At the mTASK level, rutile GeO<sub>2</sub> in P4<sub>2</sub>/mnm shows a calculated largest spacing between adjacent energy levels near the Fermi level of 3.549 eV and a calculated E<sub>LUMO</sub> − E<sub>HOMO</sub> of 3.549 eV. Experimentally, it has a band gap of 4.68 eV (rutile).

According to OFR2, tetragonal Cd<sub>2</sub>HgZnTe<sub>4</sub> in P-42m has a calculated largest spacing between adjacent energy levels near the Fermi level of 0.487 eV and a calculated E<sub>LUMO</sub> − E<sub>HOMO</sub> of 0.487 eV.

At the HSE06+D3(BJ) level, a neutral Ga-on-In antisite defect (site 4 of 5) in trigonal In<sub>5</sub>GaTeSe<sub>5</sub> in P3m1 (36-atom supercell) shows a calculated largest spacing between adjacent energy levels near the Fermi level of 0.897 eV and a calculated E<sub>LUMO</sub> − E<sub>HOMO</sub> of 0.897 eV.

According to AK13, monoclinic Sr<sub>2</sub>CaPbTe<sub>4</sub> in P2/m has a calculated largest spacing between adjacent energy levels near the Fermi level of 3.028 eV and a calculated E<sub>LUMO</sub> − E<sub>HOMO</sub> of 3.028 eV.

According to DFT-HSE06, a Na atom occupying a Ge lattice site in chalcopyrite ZnGeAs<sub>2</sub> (dopant: Na, 12.5%) has a calculated largest spacing between adjacent energy levels near the Fermi level of 0.397 eV and a calculated E<sub>LUMO</sub> − E<sub>HOMO</sub> of 0.000 eV. Measurements on undoped ZnGeAs2 (I-42d) find a band gap of 1.15 eV.

At the PBEsol+D3(BJ) level, a Cd atom occupying a Ga lattice site (next to 3 As and 1 P) in orthorhombic Ga<sub>3</sub>AlPAs<sub>3</sub> in Pmm2 (1 out of 12) shows a calculated largest spacing between adjacent energy levels near the Fermi level of 0.865 eV and a calculated E<sub>LUMO</sub> − E<sub>HOMO</sub> of 0.000 eV.

According to DFT-HSE06, Sc substituting for Cu (site 1 of 2) in Cu3PSe4 in Pmn21 (1 in 12) has a calculated largest spacing between adjacent energy levels near the Fermi level of 1.223 eV and a calculated E<sub>LUMO</sub> − E<sub>HOMO</sub> of 1.223 eV. In experiments on undoped Cu3PSe4 (Pmn21), the band gap is 1.35 eV (optical band gap).

At the DFT-HSE06 level, monoclinic La<sub>4</sub>LuScO<sub>9</sub> in Cm shows a calculated largest spacing between adjacent energy levels near the Fermi level of 5.200 eV and a calculated E<sub>LUMO</sub> − E<sub>HOMO</sub> of 5.200 eV.

At the TM level, an In atom occupying a Pb lattice site in rhombohedral MgPbF<sub>6</sub> in R-3 (1 out of 4) shows a calculated largest spacing between adjacent energy levels near the Fermi level of 3.461 eV and a calculated E<sub>LUMO</sub> − E<sub>HOMO</sub> of 0.000 eV.

At the DFT-r2SCAN level, Bi substituting for Cd (site 4 of 4) in Cd6SeTe5 in R3 (1 in 12) shows a calculated largest spacing between adjacent energy levels near the Fermi level of 0.982 eV and a calculated E<sub>LUMO</sub> − E<sub>HOMO</sub> of 0.000 eV.

At the DD-RSH-CAM level, a Ta atom occupying a Nb lattice site (3-fold site) in hexagonal perovskite Ba<sub>5</sub>Nb<sub>4</sub>O<sub>15</sub> (1 out of 4) shows a calculated largest spacing between adjacent energy levels near the Fermi level of 4.954 eV and a calculated E<sub>LUMO</sub> − E<sub>HOMO</sub> of 4.954 eV. Experiment gives undoped Ba5Nb4O15 (layered perovskite, P-3m1) a band gap of 3.85 eV.

According to DFT-HSE06, triclinic In<sub>4</sub>Ga<sub>3</sub>As<sub>7</sub> in P1 has a calculated largest spacing between adjacent energy levels near the Fermi level of 0.624 eV and a calculated E<sub>LUMO</sub> − E<sub>HOMO</sub> of 0.624 eV.

According to DFT-HSE06, a Si atom occupying an Al lattice site (next to 4 P) in orthorhombic InAl<sub>2</sub>P<sub>2</sub>Sb in Imm2 (1 out of 10) has a calculated largest spacing between adjacent energy levels near the Fermi level of 1.012 eV and a calculated E<sub>LUMO</sub> − E<sub>HOMO</sub> of 0.000 eV.

At the HLE16 level, a Mn atom occupying a Sc lattice site in orthorhombic perovskite ScAlO<sub>3</sub> (1 out of 8) shows a calculated largest spacing between adjacent energy levels near the Fermi level of 3.322 eV and a calculated E<sub>LUMO</sub> − E<sub>HOMO</sub> of 0.464 eV.

According to B3PW91, orthorhombic Mg<sub>2</sub>ZnSn<sub>5</sub>O<sub>8</sub> in Pmm2 has a calculated largest spacing between adjacent energy levels near the Fermi level of 2.185 eV and a calculated E<sub>LUMO</sub> − E<sub>HOMO</sub> of 2.185 eV.

At the DFT-HSE06 level, tetragonal AgGaTe<sub>2</sub> in P-4m2 shows a calculated largest spacing between adjacent energy levels near the Fermi level of 0.512 eV and a calculated E<sub>LUMO</sub> − E<sub>HOMO</sub> of 0.512 eV. Measurements on AgGaTe2 (chalcopyrite, I-42d) find a band gap of 1.32 eV (300 K).